compound, symmetry, case, method, result, experiment
In2AlP2Sb, P-3m1, "(11-20) surface, 3.8 Å film", PET-MAD-S 1.6 (machine-learned potential), E_surf 0.41 J m⁻², -
Si3Ge, P-4m2, -, LDA, atomic volume 20.1 Å³ per atom, -
monoclinic hafnium oxide, -, "Cu dopant on a Hf site, 1/8 substitution", PW91, calculated widest gap in the density of states around E_F 3.618 eV; calculated ε(lowest unoccupied) − ε(highest occupied) 0.067 eV, "undoped HfO2 (monoclinic, P21/c): band gap 6.0 eV (approximate)"
PdNiSi₂ (palladium nickel silicide), Pmc2₁, -, LDA, D(E) averaged from about 0.4 eV below to about 0.4 eV above E_F 0.286 states/eV per atom, -
cubic cesium hexafluoroaluminate(110) surface, Fm3̄m, 9.8 Å slab, PBEsol, electron affinity (EA) 1.66 eV, -
ordered Ba₀.₅Sr₀.₅TiO₃, Amm2, -, HSE06, calculated bandgap 3.28 eV, "Ba0.5Sr0.5TiO3 (alloy, Pm-3m): band gap 3.46 eV (film, optical absorption edge)"
AlInNSb, P3m1, -, optB88-vdW, D(E) averaged from about 0.2 eV below to about 0.2 eV above E_F 0.225 states/eV per atom, -
B2 MnNi(110) surface, Pm3̄m, 8.3 Å slab, PBE, D(E) averaged from about 0.2 eV below to about 0.2 eV above E_F 0.603 states/eV per atom; spin polarisation in the vicinity of the Fermi level -33.62 %; maximum site-projected spin moment 3.609 μB, -
NaLi6Sc, R-3m, -, PBEsol, lattice parameter along the a axis 4.991 Å; lattice constant c 24.66 Å; theoretical density 1.026 g cm⁻³; average nearest-neighbor distance ⟨d_NN⟩ 2.985 Å; min. internuclear distance 2.919 Å, -
WNbGe₂Si₂, Amm2, -, MACE-MPA-0 (machine-learned potential), lowest zone-center optical phonon frequency (negative if imaginary) 128.1 1/cm, -
BiSbSe₂Te, R3m, -, PBE, calculated E_g^dir 0.339 eV, "BiSbSe2Te (alloy, R-3m): band gap 0.26 eV (5 K, onset of infrared transmittance)"
BaCo2AsPO8, R3, -, MACE-MPA-0 (machine-learned potential), bulk modulus K 67 GPa, -